DFT-HSE06 run on Zr₃Nb₃Ir₂ [Pmm2, orthorhombic] finished: cell volume per atom = 18 Å³ per atom
DFT-r2SCAN run on Ba₂FeTaO₆ [P4/mmm, tetragonal] (remark: not the ground state) finished: cell volume per atom = 13 Å³ per atom
DFT-PBEsol run on NiAg₂Cu₄ [R3m, rhombohedral] finished: cell volume per atom = 13 Å³ per atom
DFT-PBEsol run on Ti₃Co₂Si₃ [Cmcm, orthorhombic], under uniaxial strain of -1.2% in the [010] direction finished: cell volume per atom = 13 Å³ per atom
DFT-PBEsol run on MnCoP [P4/nmm, tetragonal] finished: cell volume per atom = 11 Å³ per atom; vs measured: MnCoP (Pnma): volume 11.63 Å³/atom (diffraction)
DFT-PBEsol run on PbMgSSe [P2/m] finished: cell volume per atom = 24 Å³ per atom
PET-MAD-S 1.6 (machine-learned potential) run on TiTa₂Mo₅ [I4/mmm, tetragonal], under uniaxial strain of +1.6% in the [110] direction finished: cell volume per atom = 16 Å³ per atom
PET-MAD-S 1.6 (machine-learned potential) run on SrCaZnP₂ [Cmc2₁, orthorhombic] finished: cell volume per atom = 23 Å³ per atom
rigid-ion Morse (force field) run on Al₂Ti₂O₇ [C2/c, monoclinic], under uniaxial strain of +1.5% in the [001] direction finished: cell volume per atom = 12 Å³ per atom
DFT-r2SCAN run on In₆GaAsP₂Sb₄ [Cm, monoclinic] finished: cell volume per atom = 30 Å³ per atom
DFT-r2SCAN run on ordered Sn₀.₂₅Ge₀.₁₂₅Si₀.₆₂₅ [P1, triclinic] finished: cell volume per atom = 24 Å³ per atom
DFT-r2SCAN run on MgHg₂STe₂ [Cm, monoclinic], at 2 GPa finished: cell volume per atom = 30 Å³ per atom
DFT (LDA) run on kawazulite (Bi₂Te₂Se), under uniaxial strain of +0.75% in the [11̄00] direction finished: cell volume per atom = 31 Å³ per atom
DFT-PBEsol run on Y6C2N [C2/m], +3% biaxial strain in the (010) plane finished: cell volume per atom = 23 Å³ per atom
DFT-HSE06 run on TiNb₄ [C2/m, monoclinic], under uniaxial strain of -1.6% in the [100] direction finished: cell volume per atom = 18 Å³ per atom
DFT-r2SCAN run on BaCo₂Si [P6₃/mmc, hexagonal], (0001) biaxial strain, ε = -3.6% (remark: doubtful) finished: cell volume per atom = 20 Å³ per atom